When a (100) slab of LiNi₃O₄ (space group Pm3̄m) is calculated with DFT (r2SCAN), the surface energy is 0.83 J/m². We ran r²SCAN+rVV10 on Ag₂HgSnSe₂S₂ (space group C2) and found that its bulk modulus is 42 GPa. When YSc₂Rh₄Al (space group P4/mmm) is calculated with DFT (r2SCAN), the net moment is 0.00 μB per atom. When a (110) slab of ZnI₂ (zinc diiodide) (space group Ibam) is calculated with r²SCAN+rVV10, the surface energy is 0.10 J/m². We ran DFT (r2SCAN) on CaBeGe (space group P6̄m2) and found that its net moment is 0.00 μB per atom. We ran BSE on r²SCAN on Ba₃Si₄C₂ (space group I4/mcm) (element: C) and found that its depth of the C K edge's first peak under the conduction band by the Bethe-Salpeter equation is 0.5 eV and its linear dichroism of the C K edge is 5.80 Mb. We ran DD-r²SCANH with spin-orbit coupling on MgBeGeSiN₄ (space group Pc) and found that its theoretical band gap is 6.17 eV. When Bi₃Te₄ (space group R3̄m) is calculated with the bands' velocities (r²SCAN, with PBEsol's spin-orbit correction), the plasma energy in r2SCAN, with any correction for spin-orbit coupling is 2.77 eV. We ran hybrid DFT (HSE06) on Cs3TlI4 (space group Im-3m) and found that its theoretical least direct gap is 3.78 eV and its theoretical band gap with spin-orbit coupling is 2.85 eV. When Tc4Os4CN (space group P-6m2) is calculated with DFT (PBEsol), the density is 16.10 g/cm³, the energy above competing phases is 10 meV/atom and the states at Fermi level is 0.46 per eV per atom. We ran MPB, on r²SCAN with the gap of HSE06 on BaLa₂TiO₆ (space group Pc) and found that its shortest wavelength at which a waveguide's dispersion is anomalous is 613 nm. We ran DD-r²SCANH with spin-orbit coupling on La3BiO7 (space group Cmcm) and found that its theoretical band gap is 3.49 eV. When RhVO₄ (rhodium vanadate) (space group P2₁2₁2) is calculated with r²SCAN+U, the net moment is 0.00 μB per atom. We ran DFT (r2SCAN) on Mn6Al9Si (space group P4/mmm) and found that its energy of formation is -0.24 eV per atom. When a (110) slab of (NO)(PF₆) (nitrosonium hexafluorophosphate) (space group P1) is calculated with r²SCAN+rVV10, the surface energy is 0.24 J/m². Measurements on CaMnO3 (Pnma) find an optical gap of 1.55 eV (at room temperature, from the onset of optical conductivity). We ran r²SCAN+U on perovskite calcium manganate (space group Pnma) and found that its theoretical least direct gap is 1.62 eV. We ran hybrid DFT (HSE06) on GaSiSbTe (space group P6̄m2) and found that its theoretical band gap is 0.53 eV. When Ti2O2N (space group Immm) is calculated with DFT (r2SCAN), the volume is 10.7 Å³ per atom. We ran DFT (r2SCAN) on LiNbGa2 (space group P4/mmm) and found that its resistivity at 300 K of a square wire 8 nm wide in r2SCAN is 25.4 μΩ cm. We ran DFT (r2SCAN) on SrAl4C2N2 (space group P42/m) and found that its volume is 12.2 Å³ per atom. When Mg₂Cu₃Ge (space group R3̄m) is calculated with DFT (r2SCAN), the energy of formation is -0.18 eV per atom. When Ti3Ta4W12Ru4Os4Sn3 (space group Cmmm) is calculated with DFT (r2SCAN), the density is 16.04 g/cm³, the energy above competing phases is 41 meV/atom, the cohesive energy is 7.25 eV/atom and the states at Fermi level is 0.23 per eV per atom. When InSiSe₃ (space group R3̄) is calculated with QSGW with the vertex, the band gap by QSGW with the vertex is 2.01 eV and the least direct gap by QSGW with the vertex is 2.43 eV. We ran hybrid DFT (HSE06) on Li₆LaSb₃ (space group R3̄m) and found that its volume is 20.7 Å³ per atom. When K₂Cr₃Hf₄Si₃O₂₄ (space group C2) is calculated with DFT (r2SCAN) (remark: without LO-TO splitting), the top optical phonon is 1091 cm⁻¹. When Ag₂ZnGeTe₄ (space group I4̄) is calculated with r²SCAN+rVV10, the density is 5.99 g/cm³, the energy above competing phases is -1 meV/atom and the cohesive energy is 2.94 eV/atom. We ran DFT (r2SCAN) on a (101̄0) slab of NaTiS₂ (sodium titanium disulfide) (space group P6₃/mmc) and found that its work function is 3.36 eV. We ran r²SCAN+U on V₂Mo₂O₁₁ (space group C2/m) and found that its theoretical band gap is 1.14 eV. When Nb₂MoSe (space group P4/nmm) is calculated with DFT (r2SCAN), the shear modulus is 42 GPa and the Young's modulus is 106 GPa. When Zn2Ga2O5 (space group R3m) is calculated with DFT (r2SCAN), the net moment is 0.00 μB per atom. We ran r²SCANh on LiTiOF3 (space group P21) and found that its electronic permittivity is 2.97, its lowest optical vibration at Γ is 87 cm⁻¹ and its highest vibration at Γ, with the longitudinal shift is 957 cm⁻¹. We ran r²SCAN+rVV10 on a (100) slab of Cs₂RbBiTe₃ (space group P2₁3) and found that its ionization potential is 4.11 eV.